With r²SCAN, we obtain for Sn₄Ge₂Se₃Te₃ (P2/m, No. 10) ((001) biaxial strain, ε = -0.5%) a mean atomic volume of 27.7 A^3/atom.
Calculations on KRb₃Li₄Te₄ (Amm2, No. 38) with PET-OMat-S+D3(BJ) (machine-learned potential) yield a mean atomic volume of 30.2 A^3/atom.
With HSE, we obtain for Cd₂Zn₄S₂TeSe₃ (Cm, No. 8) (uniaxial strain ε = +2% along [001]) a mean atomic volume of 25.0 A^3/atom.
With GGA-PBEsol, we obtain for Ti₃O (R32, No. 155) (at p = 6 GPa) a mean atomic volume of 12.8 A^3/atom. In experiments on Ti3O (P-31c) at ambient pressure, the volume is 13.72 Å³/atom (diffraction).
Calculations on MnGe₂SeTe₂ (Immm, No. 71) with GGA-PBEsol (remark: not the ground state) yield a mean atomic volume of 23.5 A^3/atom.
Calculations on Zr₂Ge (P4/nmm, No. 129) with PET-MAD-S 1.6 (machine-learned potential) yield a mean atomic volume of 20.4 A^3/atom.
Calculations on AgCu₂GaTe₄ (I4̄2m, No. 121) ((001) biaxial strain, ε = +1%) with r²SCAN yield a mean atomic volume of 27.7 A^3/atom.
Calculations on ZrIr₆Al (P4/mmm, No. 123) (uniaxial strain ε = -2% along [001]) with r2SCAN+SOC yield a mean atomic volume of 14.7 A^3/atom.
With GGA-PBEsol, we obtain for Li2RhGa (F-43m) (-2.4% biaxial strain in the (001) plane) a mean atomic volume of 12.9 A^3/atom. Experiment gives unstrained Li2RhGa (F-43m) a volume of 13.72 Å³/atom (diffraction).
Calculations on SrI₂ (P6₃/mmc, No. 194) with r²SCAN yield a mean atomic volume of 39.2 A^3/atom. In experiments on SrI2 (Pbca), the volume is 41.18 Å³/atom (diffraction).
Calculations on La₄Ir₃Ge (Pmm2, No. 25) (at p = 3 GPa) with GGA-PBEsol yield a mean atomic volume of 23.1 A^3/atom.
With MACE-MPA-0 (machine-learned potential), we obtain for Cu₂ZnSiS₄ (Ama2, No. 40) a mean atomic volume of 18.4 A^3/atom. When Cu2ZnSiS4 (Pmn21) is measured, the volume is 18.26 Å³/atom (296 K, diffraction).
With r²SCAN, we obtain for cubic SrNbO₃ ((111) biaxial strain, ε = +0.8%) a mean atomic volume of 13.3 A^3/atom. In the lab, unstrained SrNbO3 (Pnma) shows a volume of 13.07 Å³/atom (diffraction).
Calculations on ScGaAlN₃ (P3m1, No. 156) with GGA-PBEsol yield a mean atomic volume of 9.7 A^3/atom.
With PET-MAD-S 1.6 (machine-learned potential), we obtain for coesite (SiO₂) ((010) biaxial strain, ε = -1.6%) a mean atomic volume of 11.2 A^3/atom. In experiments on unstrained SiO2 (C2/c), the volume is 12.71 Å³/atom (diffraction).
Calculations on U2Fe3Si (P63/mmc) with MACE-MPA-0 (machine-learned potential) yield a mean atomic volume of 14.2 A^3/atom.
Calculations on Sc6SeTe8 (P3m1) (+2% biaxial strain in the (0001) plane) with r2SCAN+rVV10 yield a mean atomic volume of 30.3 A^3/atom.
Calculations on Pb₃P₂Se₆ (P3̄, No. 147) (uniaxial strain ε = -1% along [11̄00]) with r²SCAN yield a mean atomic volume of 28.8 A^3/atom.
With SevenNet-0 (machine-learned potential), we obtain for Cu2HfTe3 (C2/m) (-1.2% uniaxial strain along [100]) a mean atomic volume of 25.4 A^3/atom. When unstrained Cu2HfTe3 (C2/m) is measured, the volume is 24.42 Å³/atom (diffraction).
With PET-MAD-S 1.6 (machine-learned potential), we obtain for Pd₂Au₅AgHg (P1̄, No. 2) (P1̄ atomic arrangement with 100% mixed pairs) a mean atomic volume of 17.5 A^3/atom.
With GGA-PBEsol, we obtain for CdMnSe₂ (Cm, No. 8) ((001) biaxial strain, ε = -0.8%) a mean atomic volume of 25.6 A^3/atom.
Calculations on Ni₃Mo₂Al (P4/mmm, No. 123) with HSE yield a mean atomic volume of 12.4 A^3/atom.
With MEAM (force field), we obtain for Mn5Ni (Amm2) a mean atomic volume of 12.2 A^3/atom.
With GGA-PBEsol, we obtain for TiSeS (P4̄m2, No. 115) a mean atomic volume of 19.8 A^3/atom.
With GGA-PBEsol, we obtain for HgSnAs₂ (Cm, No. 8) (remark: doubtful: it relaxed to a cell whose proportions differ from the given one's by over 8%) a mean atomic volume of 28.5 A^3/atom.
Calculations on Li₂NbF₆ (P312, No. 149) with MACE-MPA-0 (machine-learned potential) (remark: doubtful: it relaxed to a cell whose proportions differ from the given one's by over 8%) yield a mean atomic volume of 12.7 A^3/atom. Measurements on Li2NbF6 (P-31m) find a volume of 10.95 Å³/atom (diffraction).
Calculations on RuPdSb (F4̄3m, No. 216) with AM05 yield a mean atomic volume of 18.1 A^3/atom.
Calculations on NiAuSn₈ (C222, No. 21) with PET-OMat-S (machine-learned potential) yield a mean atomic volume of 25.0 A^3/atom.
With r²SCAN, we obtain for SnGe₂STe₂ (P3̄m1, No. 164) a mean atomic volume of 25.8 A^3/atom.
Calculations on ScAu₂O₄ (I4₁/a, No. 88) with GGA-PBEsol yield a mean atomic volume of 11.7 A^3/atom.
With rVV10, we obtain for C8H8BrNO2 (P21) (at 4 GPa) (remark: doubtful: the cell isn't fully relaxed) a mean atomic volume of 8.7 A^3/atom. In the lab, C8H8BrNO2 (P21) at ambient pressure shows a volume of 10.97 Å³/atom (296 K, diffraction).
With GGA-PBEsol, we obtain for Mg₂Ag₃PdAl₄ (P1, No. 1) (uniaxial strain ε = +2.4% along [100]) a mean atomic volume of 17.0 A^3/atom.